Simulation summary

HSE06 run on monoclinic In2AlP2Sb (space group Cm, #8) finished: calculated minimum direct band gap = 1.124 eV
PBEsol run on Rb2PdOSe (space group Imm2) finished: minimum optical phonon frequency ω_min at the Γ point (imaginary modes negative) = 49.76 cm^-1, n_avg (long-wavelength limit, mean over directions) = 2.353
HSE06 run on rhombohedral In2Ga2AlSb5 (space group R3m, #160) finished: CBM effective mass = 0.03 mₑ
LDA run on GaGe5 (space group P-3m1) finished: average volume per atom = 18.1 Å^3/atom
r2SCAN run on trigonal FrRbAg2Te2 (space group P-3m1, #164), applied [11-20]–[1-100] shear of +2.25% (remark: without LO-TO splitting) finished: top zone-centre optical mode = 129 cm^-1
r2SCAN+D3(BJ) run on tetragonal KNa2VO4 (space group I-42m, #121) finished: average volume per atom = 14.6 Å^3/atom
HSE06 run on beta-PbO2 (space group P42/mnm, #136), +1.2% (100) biaxial strain finished: calculated bandgap energy = 0.25 eV [experiment: unstrained PbO2 (β, P42/mnm): optical gap 1.7 eV]
r2SCAN+rVV10 run on trigonal Sn2Se3 (space group P-3m1, #164) (remark: without LO-TO splitting) finished: top zone-centre optical mode = 213 cm^-1
r2SCAN+D3(BJ)-ATM+SOC run on β-TaNO (space group P21/c, #14), -0.8% (010) biaxial strain finished: average volume per atom = 10.5 Å^3/atom [experiment: unstrained TaNO (P21/c): volume 10.76 Å³/atom (diffraction)]
vdW-DF3-opt1 run on Y2ScGaN4 (space group R3m), on the lattice of Y2ScInN4 finished: calculated bandgap energy = 0.67 eV
HSE06 run on monoclinic AlGa3N3As (space group Cm, #8) finished: density of states N(E) averaged over approximately E_F ± 0.2 eV = 0.034 states/eV per atom
HSE06 run on orthorhombic W5Al (space group Cmmm, #65) finished: calculated bandgap energy = 0.00 eV
PET-OMat-S (machine-learned potential) run on hexagonal Ti2Sn (space group P63/mmc, #194), +1.5% (0001) biaxial strain finished: average volume per atom = 18.9 Å^3/atom [experiment: unstrained Ti2Sn (P63/mmc): volume 17.81 Å³/atom (diffraction)]
PET-OMat-S (machine-learned potential) run on trigonal Ti2TaC3 (space group P-3m1, #164) finished: formation enthalpy = -0.84 eV per atom
optPBE-vdW run on tetragonal CaPdIn5 (space group P4/mmm, #123) finished: average volume per atom = 25.0 Å^3/atom
PBEsol run on Ba3SrO8 (space group Immm) finished: ε_∞ (isotropic average) = 3.610, n_avg (long-wavelength limit, mean over directions) = 1.900
HSE06 run on tetragonal HgPbS2 (space group P-4m2, #115), at p = 0.5 GPa finished: average volume per atom = 30.3 Å^3/atom
PET-OMAD-S (machine-learned potential) run on BaZnO2 (space group Cmcm), +3% biaxial strain in the (010) plane finished: average volume per atom = 15.8 Å^3/atom [experiment: unstrained BaZnO2 (P3121): volume 17.00 Å³/atom (diffraction)]
r2SCAN run on hexagonal Hf2SnN (space group P63/mmc, #194), at the lattice parameters of Hf2GeN finished: calculated bandgap energy = 0.00 eV
HSE06 run on monoclinic Rb2YScSe4 (space group P2/m, #10) finished: average volume per atom = 29.2 Å^3/atom
HSE06 run on cubic AgCdIrH6 (space group F-43m, #216) finished: CBM effective mass = 0.58 mₑ
r2SCAN run on cubic Ru4ZrGe3 (space group Im-3m, #229) finished: density of states N(E) averaged over approximately E_F ± 0.4 eV = 0.299 states/eV per atom, highest Γ-point phonon frequency of the simulation cell = 273.3 cm^-1, mixing enthalpy with respect to Pm-3m RuGe and Pm-3m RuZr = -43.65 meV atom⁻¹
GW (G0W0@PBE) run on hexagonal Na3As (space group P63/mmc, #194) finished: calculated bandgap energy = 0.68 eV
r2SCAN run on rhombohedral In7P3As4 (space group R3m, #160) (remark: without LO-TO splitting) finished: top zone-centre optical mode = 326 cm^-1
HSE12s+SOC run on LaNiCuGa (space group R3m) finished: density of states N(E) averaged over approximately E_F ± 0.2 eV = 0.593 states/eV per atom, Fermi velocity averaged over the Fermi surface = 4.578 10⁵ m/s
TASK run on monoclinic LiTaF6 (space group C2/m, #12) (remark: doubtful) finished: CBM effective mass = 8.86 mₑ
SCAN run on hexagonal Ti2AgPdGa2 (space group P-6m2, #187) finished: density of states N(E) averaged over approximately E_F ± 0.2 eV = 0.709 states/eV per atom
PBEsol run on trigonal Sc3Y2GaN6 (space group P3m1, #156), at the lattice parameters of Sc3In2GaN6 finished: static dielectric constant ε_0 = 12.7
r2SCAN run on rhombohedral NaLuPo2 (space group R-3m, #166) finished: a-axis length = 4.454 Å, c lattice constant = 23.09 Å, theoretical density = 7.733 g/cc, mean NN distance = 3.170 Å, average distance from Po to its 6 nearest neighbors = 3.214 Å
r2SCAN+D3(BJ)-ATM run on MgScGa (space group P63/mmc) finished: density of states N(E) averaged over approximately E_F ± 0.2 eV = 0.201 states/eV per atom
PBEsol run on La2ZnCu (space group Amm2) finished: formation enthalpy = -0.16 eV per atom
PBEsol run on Sc2TiAlC (space group P4/mmm) finished: basal-plane ρλ = 20.38 10⁻¹⁶ Ω m², (ρλ)_c = 18.05 10⁻¹⁶ Ω m², polycrystalline Poisson's ratio ν (Hill average) = 0.183, longitudinal sound velocity v_l (polycrystalline) = 8.422 km/s, transverse acoustic velocity v_T in polycrystalline form = 5.245 km/s, Debye temperature from elastic wave velocities = 676.1 K